* LiSbS2 [Pnma], at 3 GPa: M08-HX calculated minimum direct band gap 4.919 eV, median optical transition energy 7.731 eV
* Sc₂CrAuC [Cmmm, #65], spins 120° spiral: DFT (LDA) magnetic moment 0.0 μB/atom
* In₂AlSb₃ [Cmmm, #65]: SevenNet-l3i5 (machine-learned potential) E_form 0.0 eV atom⁻¹
* Sn₃VSe₃Te₅ [P3m1, #156]: r²SCAN+rVV10 ρ 6.394 g/cm3, mean nearest-neighbour distance 2.860 Å, unit-cell parameter a 3.918 Å, lattice parameter c 25.05 Å, mean bond length between the Sn site and its 6 nearest neighbours 2.977 Å
* ordered W₀.₇₅Mo₀.₂₅O₃ [I4mm, #107], -1.2% uniaxial strain along [100]: GW (G0W0@r²SCAN) strong-absorption edge at α = 10 × 10⁴ cm⁻¹ 2.367 eV, reflectivity at 589 nm 23.14 %, 589 nm refractive index 2.853, 193 nm refractive index 1.196, 193 nm extinction coefficient 1.357
* Fr₂KI₃ [P-3m1, #164], P3m1 order with 33% unlike pairs: PET-MAD-S 1.6+D3(BJ) (machine-learned potential) Debye temperature ΘD from the average sound velocity 97.96 K
* RbTaP₂O₈ [C2/m, #12], +1.5% uniaxial strain along [001]: EV93 (remark: doubtful) CBM effective mass 1.16 m_e
* ScSbSeTe₂ [R3m, #160]: PET-OMat-S+D3(BJ) (machine-learned potential) VRH shear modulus G 24.27 GPa, E_VRH 61.79 GPa, elastic modulus C11 78.64 GPa, elastic modulus C12 25.79 GPa, elastic modulus C13 31.48 GPa, elastic modulus C33 73.43 GPa
* L12 Fe₃Ga, -2.25% uniaxial strain along [111]: r²SCAN+rVV10 mean atomic volume 12 Å³/atom [experiment: unstrained Fe3Ga (Pm-3m): volume = 12.45 Å³/atom (diffraction)]
* Ti₂CrN₃ [I4/mmm, #139]: DFT (LDA) mean atomic volume 9 Å³/atom
* MgCePt₂P₂ [P-3m1, #164]: DFT-PBEsol calculated Eg 0.0 eV
* MnIrCoGe [F-43m]: MACE-MPA-0 (machine-learned potential) (remark: without LO-TO splitting) ω_max(Γ) 230 cm^-1
* Ni₁₂AlSb₃ [P4/mmm, #123], on the lattice of Ni12AlAs3: DFT-r2SCAN density of electronic states g(E) within roughly 0.4 eV on either side of the Fermi level 0.581 states/eV per atom, VRH shear modulus G 118.2 GPa, E_VRH 312.1 GPa, elastic modulus C11 415.3 GPa, elastic modulus C12 231.8 GPa, elastic modulus C13 230.7 GPa
* ScAl₃S₄F₄ [P3m1, #156]: HSE06+D3 calculated minimum direct band gap 4.785 eV, VRH shear modulus G 12.38 GPa, E_VRH 32.01 GPa, elastic modulus C11 75.17 GPa, elastic modulus C12 29.41 GPa, elastic modulus C13 17.26 GPa
* La₄BiS₇ [P-4m2, #115], at 1 GPa: DFT-HSE06 calculated Eg 0.0 eV
* PdCo₃GeSi₃ [R3, #146], at 5 GPa: WC density of electronic states g(E) within roughly 0.2 eV on either side of the Fermi level 0.431 states/eV per atom